First-principles data

DFT (PBEsol) predicts that monoclinic Sc3SbSe2 in C2/c has a total magnetic moment per atom of 0.00 μ_B/atom.
r2SCAN+rVV10 gives orthorhombic Sc3Cu4Si4 in Immm a total magnetic moment per atom of 0.00 μ_B/atom.
HSE06+D3 predicts that orthorhombic Ag2GeTe3 in Cmc21 has a total magnetic moment per atom of 0.00 μ_B/atom.
r2SCANh predicts that hexagonal Mg2Ti3O8 in P63mc has a total magnetic moment per atom of 0.00 μ_B/atom.
r2SCAN meta-GGA predicts that orthorhombic Ca2IrO3 in Immm has a total magnetic moment per atom of 0.09 μ_B/atom.
r2SCAN meta-GGA gives monoclinic Nb6C5 a total magnetic moment per atom of 0.00 μ_B/atom.
r2SCAN meta-GGA predicts that C14 TaCo2 in P63/mmc (remark: the magnetic order is undecided) has a total magnetic moment per atom of 1.06 μ_B/atom.
HSE06 hybrid DFT gives Sr2Bi4Ti5O18 in P1 a total magnetic moment per atom of 0.00 μ_B/atom.
r2SCAN meta-GGA gives Ag2HfTe3 in C2/m a total magnetic moment per atom of 0.00 μ_B/atom.
r2SCAN meta-GGA gives tetragonal DyFe2Ge2 in I4/mmm (remark: 4f moments left out) a total magnetic moment per atom of 1.05 μ_B/atom. Experimentally, it has a saturation moment per atom of 2.04 μB (in a saturating field, along c, 2 K, SQUID magnetisation at 55 kOe).
r2SCAN meta-GGA gives trigonal MnFe5Ge3 in P-31m a total magnetic moment per atom of 1.26 μ_B/atom.
r2SCAN meta-GGA predicts that tetragonal Hf3Ni4Sb4 in I-42m has a total magnetic moment per atom of 0.00 μ_B/atom.
r2SCAN meta-GGA predicts that LiZn3Ga in Cmcm has a total magnetic moment per atom of 0.00 μ_B/atom.
r2SCAN+rVV10 predicts that tetragonal Zn2InPN4 in I-4 has a total magnetic moment per atom of 0.00 μ_B/atom.
r2SCAN+rVV10 predicts that monoclinic PdSnAs in P21/c has a total magnetic moment per atom of 0.00 μ_B/atom.
r2SCAN meta-GGA gives orthorhombic Hf3InN in Cmcm a total magnetic moment per atom of 0.00 μ_B/atom.
r2SCAN meta-GGA predicts that hexagonal Y2IrGa3 in P63/mmc has a total magnetic moment per atom of 0.00 μ_B/atom.
r2SCAN meta-GGA predicts that tetragonal Nb5Bi in P42/mmc has a total magnetic moment per atom of 0.00 μ_B/atom.
r2SCAN meta-GGA predicts that LaBiAl2O6 in Imm2 has a total magnetic moment per atom of 0.00 μ_B/atom.
r2SCAN+rVV10 predicts that orthorhombic dipotassium pentaselenide (K2Se5) in P212121 has a total magnetic moment per atom of 0.00 μ_B/atom.
r2SCAN meta-GGA gives Ba2SrTeO6 in C2/m a total magnetic moment per atom of 0.00 μ_B/atom.
r2SCAN meta-GGA predicts that orthorhombic K2NaAlAs2 in Ibam has a total magnetic moment per atom of 0.00 μ_B/atom.
r2SCAN+rVV10 predicts that tetragonal In2SbAs in I-42d has a total magnetic moment per atom of 0.00 μ_B/atom.
r2SCAN meta-GGA predicts that khatyrkite (copper dialuminide) has a total magnetic moment per atom of 0.00 μ_B/atom.
vdW-DF3-opt2 predicts that rhombohedral Pb3Bi2Se6 in R-3m has a total magnetic moment per atom of 0.00 μ_B/atom.
r2SCAN+rVV10 gives monoclinic Cu2CdSnTeSe3 in Cm a total magnetic moment per atom of 0.00 μ_B/atom.
HSE06 hybrid DFT gives Sr5Ga6O14 in P21/c a total magnetic moment per atom of 0.00 μ_B/atom.
r2SCAN meta-GGA gives cubic Ba3Nb4O12 in Im-3m a total magnetic moment per atom of 0.00 μ_B/atom.
r2SCAN meta-GGA predicts that Sc5NbRu6 in P-3m1 has a total magnetic moment per atom of 0.00 μ_B/atom.
r2SCAN+rVV10 gives rhombohedral Y6WO12 in R-3 a total magnetic moment per atom of 0.00 μ_B/atom.
r2SCAN+rVV10 gives monoclinic InAlTe3 in Cc a total magnetic moment per atom of 0.00 μ_B/atom.
r2SCAN meta-GGA predicts that orthorhombic HfZr2Ir3 in Immm has a total magnetic moment per atom of 0.00 μ_B/atom.